CaAsTe3 (R-3), sheet, 3 layers | DFT-LDA | calculated band gap: 0.53 eV
Sn2Pb3Si3(11-20) surface (P3m1, No. 156), 6.6 Å thick film | r²SCAN | calculated band gap: 0.00 eV
In2AlGaSb4 (I-42m, No. 121) | GW (G0W0@PBE) | calculated band gap: 0.67 eV
GeSiN2O (Cm, No. 8) | HSE | calculated band gap: 5.01 eV
BiSb3Se4Te2 (Pm, No. 6), freestanding sheet, 2 layers thick | HSE06@PBE | calculated band gap: 0.83 eV
corundum-type In2O3 (R-3c), (0001) surface, 4.9 Å film | HSE06@PBE | calculated band gap: 2.66 eV [lab value: bulk In2O3 (corundum type, R-3c): band gap = 3.0 eV (approximate)]
GaB2Al3N6 (P31m, No. 157) | GGA-PBE | calculated band gap: 3.72 eV
alpha-GeTe (R3m), (11-20) surface, 12.7 Å film | HSE06@PBE | calculated band gap: 1.03 eV [lab value: bulk GeTe (distorted rock salt, R3m): band gap = 0.6 eV]
tetragonal CaTiO3 (I4/mcm) | GLLB-SC | calculated band gap: 4.47 eV [lab value: CaTiO3 (perovskite, Pnma): band gap = 3.56 eV]
LaOH (P4/nmm, No. 129) | PW91 | calculated band gap: 2.44 eV
In2AlAs3 (P3m1), (11-20) surface, 4.3 Å film | HSE | calculated band gap: 2.35 eV
titanium dioxide-II (Pbcn, No. 60) | DFT-LDA | calculated band gap: 2.63 eV [lab value: TiO2 (Pbcn): band gap = 3.18 eV (powder, nanostructure, valence-loss EELS and UV-VIS diffuse reflectance)]
silver pertechnetate(001) surface (I41/a, No. 88), 11.1 Å thick film | GGA-PBE | calculated band gap: 1.13 eV
WCr2P3(11-20) surface (P-6m2, No. 187), 7.8 Å thick film | r²SCAN (remark: doubtful) | calculated band gap: 0.00 eV
boron antimonide (Fmm2, No. 42) | HSE (remark: doubtful: the cell's symmetry or starting geometry may have kept it from a lower structure) | calculated band gap: 0.00 eV
SnSi5GeC5 (Pm, No. 6) | SCAN | calculated band gap: 0.00 eV